Simulation summary

At the GGA-PBEsol level, trigonal In3NP2 (11-20) (P3m1, no. 156) (slab thickness = 7.9 Å) shows an ionization potential of 5.3 eV.
At the HSE06@PBE level, trigonal lanthanum oxyselenide (11-20) (P-3m1, no. 164) (slab thickness = 6.1 Å) shows an ionization potential of 4.5 eV.
At the r²SCAN level, w-boron nitride (11-20) (slab thickness = 8.9 Å) shows an ionization potential of 6.9 eV.
At the LDA level, a 2D sheet of orthorhombic SnGeSe2 (Pmc21, no. 26) (number of layers: 3) (remark: doubtful) shows an ionization potential of 4.1 eV.
According to LDA, a sheet of alpha-GeSe (Pnma) (2 layers) has an ionization potential of 5.0 eV. As measured, GeSe (orthorhombic (GeS-type, Pnma)) has an ionisation energy of 5.47 eV (photoemission).
According to revPBE, a sheet of Ge6As5P (remark: doubtful) has an ionization potential of 5.2 eV.
According to WC, the (10-10) surface of wurtzite GaN (P63mc) (8.3 Å film) has an ionization potential of 5.9 eV. As measured, GaN (P63mc) has an ionisation energy of 7.5 eV (p-type; sum of electron affinity and band gap).
According to PBE+D3(BJ), the (110) surface of GeO2 (C2221) (4.4 Å film) has an ionization potential of 8.2 eV.
According to LDA, tetragonal SrCa2F6 (100) (I4/mmm, no. 139) (slab thickness = 7.8 Å) has an ionization potential of 7.1 eV.
According to HSEsol, orthorhombic GeSc2SeTe3 (010) (Imm2, no. 44) (slab thickness = 5.7 Å) has an ionization potential of 4.8 eV.
According to GGA-PBE, a (100)-oriented slab of Sc3In2N5 (roughly 9 Å in thickness, corresponding to a {211} face of the cubic parent) has an ionization potential of 3.7 eV.
At the HSE06@PBE level, orthorhombic SnSiO4 (010) (Cmmm, no. 65) (slab thickness = 9.8 Å) shows an ionization potential of 8.3 eV.
At the GGA-PBEsol level, the (010) surface of TiO2 (Pnma) (3.7 Å film) shows an ionization potential of 7.9 eV. Experiment gives TiO2 (phase not stated) an ionisation energy of 7.3 eV.
According to GGA-PBE, trigonal InGaP2 (11-20) (P3m1, no. 156) (slab thickness = 6.1 Å) has an ionization potential of 5.5 eV.
At the GGA-PBE level, the (100) surface of HfZrO4 (Pmmn) (7.2 Å film) shows an ionization potential of 5.9 eV.
At the GGA-PBE level, orthorhombic cadmium stannate (010) (Pbam, no. 55) (slab thickness = 15.2 Å) shows an ionization potential of 5.9 eV.
According to HSE06+D4, rhombohedral InGaAsBi (11-20) (R3m, no. 160) (slab thickness = 8.8 Å) has an ionization potential of 4.7 eV.
According to HSE06, tetragonal ceria (100) (I41/amd, no. 141) (slab thickness = 8.5 Å) has an ionization potential of 6.1 eV. When CeO2 (Fm-3m) is measured, the ionisation energy is 7.6 eV (film, (100) face, photoelectron spectroscopy).
At the GGA-PBEsol level, the (101) surface of NaInTe2 (I4/mcm) (10.8 Å film) shows an ionization potential of 4.9 eV.
At the PBE0@PBE level, rhombohedral PbCdS2 (10-10) (R-3m, no. 166) (slab thickness = 4.6 Å) shows an ionization potential of 6.2 eV.
According to PBEsol+D3(BJ), wurtzite indium antimonide (10-10) (slab thickness = 16.1 Å) has an ionization potential of 4.5 eV. When InSb (F-43m) is measured, the ionisation energy is 4.8 eV (sum of gap and electron affinity).
At the AM05 level, hexagonal tungsten trioxide (11-20) (P6/mmm, no. 191) (slab thickness = 8.7 Å) shows an ionization potential of 6.7 eV.
At the PBE+D3(BJ) level, a neutral Sb-on-Bi antisite (next to 4 Se and 2 Te) in a sheet of Bi2InSbTe3Se3 (20-atom cell) shows an ionization potential of 5.4 eV.
At the BLYP level, polar orthorhombic zirconia (100) (slab thickness = 10.6 Å) shows an ionization potential of 7.0 eV.
At the GGA-PBE level, orthorhombic InGa2P3 (010) (Imm2, no. 44) (slab thickness = 11.8 Å) shows an ionization potential of 5.3 eV.
According to GGA-PBE, monoclinic In3GaN4 (010) (Cm, no. 8) (slab thickness = 3.5 Å) has an ionization potential of 5.4 eV.
According to GGA-PBEsol, the (11-20) surface of KYF4 (R-3m) (7.9 Å film) has an ionization potential of 7.6 eV.
According to rev-vdW-DF2, a sheet of Tl3As5O9 (P31m) (1 layer) (remark: doubtful) has an ionization potential of 7.6 eV.
According to BLYP, a 2D sheet of ZrSnN2Cl2 has an ionization potential of 7.0 eV.
According to r²SCAN+rVV10, a 2D sheet of monoclinic zirconium triselenide (P21/m, no. 11) (thickness 1 layer) has an ionization potential of 5.5 eV.
At the PBE+D3 level, a (11-20)-oriented surface of pilsenite (Bi4Te3) (slab thickness = 8.9 Å) shows an ionization potential of 4.1 eV.
At the PBEsol+D3 level, a 2D sheet of In3GaSe4 (remark: doubtful) shows an ionization potential of 5.9 eV.